Simulation summary

WPtNi [I4mm], (110) surface, 3.8 Å film by r2SCAN meta-GGA -> computed VBM–CBM gap 0.00 eV
rock-salt PbTe [Fm-3m], (110) surface, 13.7 Å film by DFT-LDA -> computed VBM–CBM gap 0.75 eV [experiment: bulk PbTe (Fm-3m): band gap = 0.32 eV (298 K)]
zincblende GaBi by MS2 -> computed VBM–CBM gap 0.00 eV
Fe-Ir-Al compound Fe4IrAl5, film, in (110) orientation,, roughly 8 Å in thickness, outermost Al sites occupied by Ga by HSE06 hybrid DFT -> computed VBM–CBM gap 0.00 eV
Sr2Cu [C2/m], (010) surface, 6.4 Å film by HSE06 hybrid DFT -> computed VBM–CBM gap 0.00 eV
CdZn2S2Se [P63mc], (10-10) surface, 6.8 Å film by HSE06 hybrid DFT -> computed VBM–CBM gap 2.80 eV
orthorhombic lead telluride PbTe2(001) surface [Pnnm], thickness t = 4.7 Å by DFT (PBEsol) -> computed VBM–CBM gap 1.00 eV
tetragonal Tl2CdGeSe4(001) surface [I-42m], thickness t = 10.0 Å by DFT (PBEsol) -> computed VBM–CBM gap 0.00 eV [experiment: bulk Tl2CdGeSe4 (I-42m): band gap = 1.52 eV (polycrystal, 300 K, optical absorption)]
tetragonal Sr2Fe2OSe2F2(100) surface [I4/mmm], thickness t = 6.0 Å by HSE06 hybrid DFT (remark: doubtful: the result may owe much to the strain of another method's geometry) -> computed VBM–CBM gap 0.00 eV
tetragonal Y-Sc-In compound Y2ScIn2(100) surface [P4/mbm], thickness t = 15.6 Å by HSE06 hybrid DFT -> computed VBM–CBM gap 0.00 eV
Mo2S3Te [P2/m] by rVV10 -> computed VBM–CBM gap 0.43 eV
monoclinic yttrium nickel fluoride Y2NiF8 [C2/m] by SOGGA -> computed VBM–CBM gap 1.28 eV
trigonal Pt-Cu compound PtCu2(10-10) surface [P-3m1], thickness t = 9.2 Å by DFT (PBEsol) -> computed VBM–CBM gap 0.00 eV
orthorhombic perovskite YScO3(001) surface, thickness t = 8.1 Å by HSE12 -> computed VBM–CBM gap 5.48 eV [experiment: YScO3 (phase not stated): band gap = 5.8 eV (film, co-sputtered on Ge)]
tetragonal magnesium yttrium telluride MgY4Te5(100) surface [I4/m], thickness t = 9.6 Å by r2SCAN+SOC -> computed VBM–CBM gap 0.00 eV
Zn2SiSe4 [I-42d] by r2SCAN meta-GGA -> computed VBM–CBM gap 1.76 eV
tetragonal Fe-Pt-Ni compound Fe4Pt3Ni(110) surface [P4/mmm], thickness t = 3.8 Å by PBEsol+SOC -> computed VBM–CBM gap 0.00 eV
monoclinic Co-Ni compound Co3Ni8(100) surface [C2/m], thickness t = 7.5 Å by HSEsol -> computed VBM–CBM gap 0.00 eV
tetragonal Tl2SeBr6 [I4/m] by HSE06 hybrid DFT -> computed VBM–CBM gap 2.70 eV
cubic francium iron fluoride Fr3FeF6(110) surface [Fm-3m], thickness t = 10.1 Å by r2SCAN+rVV10 -> computed VBM–CBM gap 2.28 eV
NiRu2Cu2Al5 [Cm] by PBEsol+DMFT -> computed VBM–CBM gap 0.00 eV
rhombohedral ordered Cs0.5K0.5InF3 [R3] by HSE06 hybrid DFT -> computed VBM–CBM gap 4.35 eV
monoclinic vanadium tin platinum sulfide VSn2PtS8 [Cm], isolated sheet, 1L by HSE06+D3(BJ) -> computed VBM–CBM gap 1.48 eV
palladium fluoride PdF4, film, in (100) orientation,, with a thickness of about 12 Å by DFT (PBEsol) (remark: doubtful: the gap is so narrow that the bands may be crossed or inverted) -> computed VBM–CBM gap 0.03 eV
MgNi6Ga8 [R-3], (10-11) surface, 11.2 Å film by HSE06 hybrid DFT -> computed VBM–CBM gap 0.00 eV
monoclinic MoReS2Se2 [Pm] by r2SCAN+rVV10 -> computed VBM–CBM gap 0.00 eV
orthorhombic ordered Rb0.5Li0.5Br(100) surface [Immm], thickness t = 6.4 Å by HSE06 hybrid DFT -> computed VBM–CBM gap 4.74 eV
NbMo2Se6 [Cm], sheet, 1 layer by HSE06+D3(BJ) -> computed VBM–CBM gap 0.00 eV
tetragonal Cu-Au-Sn compound CuAuSn [I4/mmm] by DFT-LDA -> computed VBM–CBM gap 0.00 eV
1T-NbTe2 by HSE06+D3(BJ) -> computed VBM–CBM gap 0.00 eV [experiment: NbTe2 (C2/m): band gap = 0 eV (a metal, no gap)]
tetragonal Ni-Cu compound Ni4Cu5 [I4/mmm] by HSE06 hybrid DFT -> computed VBM–CBM gap 0.00 eV
CaSb [R3m], (11-20) surface, 7.2 Å film by HISS -> computed VBM–CBM gap 0.45 eV